Calculated properties

[HSE06+D3] rhombohedral GeSb2Te4 (GST124) in R3m, no. 160: computed energy band gap = 0.20 eV
[G0W0 with spin-orbit coupling] orthorhombic Sr2Bi2O5 in Pnma, no. 62: computed energy band gap = 3.93 eV
[HSE06] TlNbOI4 in C2: computed energy band gap = 0.99 eV
[HSE06] monoclinic Hg8Cd3RhTe8S4 in Cm, no. 8: computed energy band gap = 0.55 eV
[r2SCAN+U] triclinic PbLa16Ni7Ir8O48 in P-1, no. 2: computed energy band gap = 0.00 eV
[HSE06] brannerite-type zinc metavanadate: computed energy band gap = 3.79 eV [measured: band gap = 2.09 eV (powder, diffuse reflectance)]
[r2SCAN] tetragonal Zr3O4Te2 in I4/mmm, no. 139: computed energy band gap = 0.98 eV
[HSE06] cubic In2V2O7 in Fd-3m, no. 227: computed energy band gap = 1.94 eV
[r2SCAN+rVV10] tetragonal ZnCN2 (zinc cyanamide) in I-42d, no. 122: computed energy band gap = 3.81 eV [measured: band gap = 4.32 eV (indirect gap)]
[HSE06] BaZn7O8 in P3m1: computed energy band gap = 2.51 eV
[HSE06] Al4GeS4 in F-43m: computed energy band gap = 3.69 eV
[HSE06] MoBe16Sn7Ge8As32 in P-4: computed energy band gap = 1.18 eV
[r2SCAN] cubic Ge3Sb4O12 in I-43d, no. 220: computed energy band gap = 4.01 eV
[r2SCAN] tetragonal YCrO4 (yttrium chromate(V)) in I41/a, no. 88: computed energy band gap = 0.00 eV
[HSE06] triclinic Sc11Ta3O24 in P1, no. 1: computed energy band gap = 5.46 eV
[HSE06] Cu2MgSiTe4 in I-4: computed energy band gap = 1.37 eV
[HSE06] rhombohedral LuMg2Cr3S8 in R-3m, no. 166: computed energy band gap = 2.56 eV
[HSE06] rhombohedral Sr4IrO6 in R-3c, no. 167: computed energy band gap = 1.41 eV
[HSE06 with spin-orbit coupling] monoclinic As4Te5Se in Cm, no. 8: computed energy band gap = 0.40 eV
[HSE06] orthorhombic TlIn2GaTe4 in I222, no. 23: computed energy band gap = 0.70 eV
[G0W0 with spin-orbit coupling] Ag2MgGeS4 in I-4: computed energy band gap = 2.65 eV
[HSE06] LiFePO4 in Pnma: computed energy band gap = 4.12 eV
[r2SCAN+rVV10] tetragonal ErHg2Sn in P4/mmm, no. 123 (remark: 4f levels left out): computed energy band gap = 0.00 eV
[HSE06] CsSb2S4 in P-1: computed energy band gap = 2.14 eV [measured: band gap = 2.05 eV (experimental gap quoted from McCarthy and Kanatzidis)]